r2SCANh gives monoclinic strontium lanthanum iron nitride SrLaFe₂N₃ (C2, monoclinic) an E_g (r2SCANh) of 1.80 eV and a difference between the direct and fundamental band gaps (r2SCANh) of 0.08 eV.

r2SCANh predicts that hexagonal Mn(OH)Br (P6₃mc, hexagonal) has an E_g (r2SCANh) of 3.81 eV and a difference between the direct and fundamental band gaps (r2SCANh) of 0.00 eV.

r2SCANh gives tetragonal thallium iron oxide TlFeO₂ (I4̄2d, tetragonal) an E_g (r2SCANh) of 3.11 eV and a difference between the direct and fundamental band gaps (r2SCANh) of 0.07 eV.

r2SCANh predicts that InCrS3 (R3c) has an E_g (r2SCANh) of 1.87 eV and a difference between the direct and fundamental band gaps (r2SCANh) of 0.02 eV.

r2SCANh gives hexagonal potassium niobium oxide KNbO₂ (P6₃/mmc, hexagonal) an E_g (r2SCANh) of 1.87 eV.

r2SCANh gives orthorhombic lead chromium selenide PbCrSe₂ (Cmcm, orthorhombic) an E_g (r2SCANh) of 1.60 eV and a difference between the direct and fundamental band gaps (r2SCANh) of 0.00 eV.

r2SCANh gives tetragonal lithium iron antimonide Li₄FeSb₂ (P4₂22, tetragonal) an E_g (r2SCANh) of 0.99 eV and a difference between the direct and fundamental band gaps (r2SCANh) of 0.00 eV.

r2SCANh gives tetragonal Ba₂Mn₂SbAsF₂ (P4mm, tetragonal) an E_g (r2SCANh) of 1.55 eV and a difference between the direct and fundamental band gaps (r2SCANh) of 0.00 eV.

r2SCANh gives monoclinic AuCrGeS₄ (P2/m, monoclinic) an E_g (r2SCANh) of 1.17 eV and a difference between the direct and fundamental band gaps (r2SCANh) of 0.00 eV.

r2SCANh gives AuCrSeS (R3m) an E_g (r2SCANh) of 1.47 eV and a difference between the direct and fundamental band gaps (r2SCANh) of 0.79 eV.

As measured, Bi2S3 (Pnma) has a band gap of 1.3 eV (298 K). r2SCANh gives stibnite-type Bi₂S₃ an E_g (r2SCANh) of 2.07 eV.

Experimentally, AgFeO2 (R-3m) has an optical gap of 1.82 eV (3-layer polytype, powder, diffuse reflectance). r2SCANh gives delafossite AgFeO₂ (R3̄m, rhombohedral) an E_g (r2SCANh) of 2.04 eV and a difference between the direct and fundamental band gaps (r2SCANh) of 0.03 eV.

r2SCANh gives monoclinic lithium strontium iron nitride LiSr₂Fe₂N₃ (C2/c, monoclinic) an E_g (r2SCANh) of 1.37 eV and a difference between the direct and fundamental band gaps (r2SCANh) of 0.18 eV.

In the lab, CuFeS2 (I-42d) shows a band gap of 0.53 eV (chalcopyrite, 298 K). r2SCANh gives tetragonal copper iron sulfide CuFeS₂ (I4̄2d, tetragonal) an E_g (r2SCANh) of 1.30 eV and a difference between the direct and fundamental band gaps (r2SCANh) of 0.17 eV.